First-principles data

HfBaH6 [R-3m], external pressure of 6 GPa
functional: DFT (r2SCAN)
density of states within about 0.2 eV of the Fermi level: 0.067 states/eV per atom

CsRb2CoF5 [P4/mbm]
functional: PBE+U
volume: 21.4 Å³/atom

ordered Si2.5Ge0.5N4 [Pm], -0.8% isotropic strain within the (100) plane
functional: DFT (PBEsol)
longest distance from Ge to its first shell of neighbours: 1.832 Å
strain normal to the (100) plane: 0.606 %

Fe2Co3Ni3 [P4mm], -2.25% uniaxial strain along [110]
functional: DFT (PBEsol)
density of states within about 0.2 eV of the Fermi level: 0.828 states/eV per atom
spin polarisation near the Fermi level: -54.67 %
largest spin moment on one atom: 2.648 μB
energy relative to the unstrained cell: 5.320 meV/atom
uniaxial stress, positive in tension: -6.971 GPa

Al3Ag [Pm-3m]
functional: r²SCAN+rVV10
density of states within about 0.2 eV of the Fermi level: 0.322 states/eV per atom
mean Fermi velocity: 13.53 10⁵ m/s

alpha-cristobalite silica [P41212]
functional: CHGNet 0.3.0 (machine-learned potential)
volume: 15.5 Å³/atom
experiment: volume 14.27 Å³/atom (diffraction)

wurtzite zinc selenide [P63mc], +2% isotropic strain within the (0001) plane
functional: DFT (PBEsol)
remark: without LO-TO splitting
top optical phonon: 211 cm-1
experiment: unstrained ZnSe (zincblende, F-43m): highest zone-centre phonon 207 cm⁻¹ (Raman scattering)

HfTi3AlN3 [P-3m1]
functional: PET-OMat-S (machine-learned potential)
bulk modulus: 188 GPa

NiCoMn2 [Pmmm], (010) plane strained biaxially by +2.4%, remaining dimensions unchanged
functional: MEAM (force field)
energy relative to the unstrained cell: 14.74 meV/atom
mean in-plane stress, positive in tension: 8.038 GPa

MoSnSSe3 [P3m1]
functional: r²SCAN+rVV10
remark: doubtful: it includes the strain energy of another functional's geometry
energy of formation: -0.36 eV/atom

Cu2NiSn [Amm2]
functional: WC
density of states within about 0.2 eV of the Fermi level: 0.439 states/eV per atom

ordered Mg0.5Zn0.5Te [P3m1]
functional: RPBE
calculated band gap: 1.26 eV

Au2RbKO4 [Amm2], (001) plane strained biaxially by -3%, remaining dimensions unchanged
functional: DFT (PBEsol)
energy relative to the unstrained cell: 14.57 meV/atom
mean in-plane stress, positive in tension: -3.663 GPa

ZrTe2 [P-3m1]
functional: vdW-DF
remark: without LO-TO splitting
top optical phonon: 199 cm-1

W2MoS3Se3, sheet
functional: HSE06@PBE
remark: doubtful
ionization energy: 5.48 eV

Pt2Bi [P4/nmm], +1% biaxial strain in the (100) plane, other dimensions held
functional: PET-OMAD-S (machine-learned potential)
energy relative to the unstrained cell: 3.325 meV/atom
mean in-plane stress, positive in tension: 2.674 GPa

NiCuAl2 [Imm2], +1% uniaxial strain along [001]
functional: DFT (PBEsol)
calculated band gap: 0.00 eV

zirconium disulfide [Fm-3m]
functional: MACE-MPA-0 (machine-learned potential)
remark: doubtful: it includes the strain energy of another functional's geometry
energy of formation: -1.28 eV/atom
experiment: ZrS2 (P-3m1): formation enthalpy -576.9 kJ/mol, or -1.993 eV per atom (at 298 K)

FeMnSe2 [P-3m1], [0001] axis strained uniaxially by -1.6%
functional: DFT (PBE)
volume: 16.5 Å³/atom

Hf3TiNb2N6 [C2/m]
functional: DFT (r2SCAN)
shortest distance from Hf to its first shell of neighbours: 2.157 Å
longest distance from Hf to its first shell of neighbours: 2.235 Å

NbTaLi2O6 [C2/m]
functional: DFT-LDA
remark: doubtful
hole mass (harmonic mean over directions): 1.335 m_e

silicon carbide [P63/mmc]
functional: DFT-LDA
remark: doubtful: it includes the strain energy of another functional's geometry
energy of formation: 0.52 eV/atom
experiment: SiC (phase not stated): formation enthalpy -65.3 kJ/mol (298 K, marked uncertain)

TaSi5Ge6 [C2]
functional: DFT (PBE)
volume: 22.9 Å³/atom

Ni10ZrCa [P6/mmm]
functional: PET-OMat-S (machine-learned potential)
lowest optical phonon at the zone centre (negative if imaginary): 80.75 cm⁻¹

InAlPAs [Pmm2], at 1 GPa
functional: DFT (PBE)
remark: doubtful
static permittivity: 13.2

Bi2Pb4PN [Amm2]
functional: LDA+SOC
calculated band gap: 0.00 eV

BiInNi2 [P4mm]
functional: DFT (PBE)
volume: 18.7 Å³/atom

molybdenum disulfide, sheet, -0.8% in-plane uniaxial strain perpendicular to the shortest lattice vector
functional: DFT (PBE)
energy relative to the unstrained cell: 0.835 meV/atom
uniaxial stress, positive in tension: -1.010 N/m

zirconium silicate [P2/c], external pressure of 8 GPa
functional: rigid-ion Morse (force field)
remark: doubtful: it relaxed to a cell whose proportions differ from the given one's by over 8%
volume: 11.4 Å³/atom
experiment: ZrSiO4 (I41/amd) at ambient pressure: volume 10.88 Å³/atom (diffraction)

Fe4TiLaSi4 [C2/m]
functional: SevenNet-0 (machine-learned potential)
shear modulus (Hill average): 47.14 GPa
Young's modulus (Hill average): 128.9 GPa

antimony selenide, sheet
functional: optB88-vdW
calculated band gap: 0.62 eV

ZrPtSSe3 [Pm]
functional: DFT-LDA
volume: 20.7 Å³/atom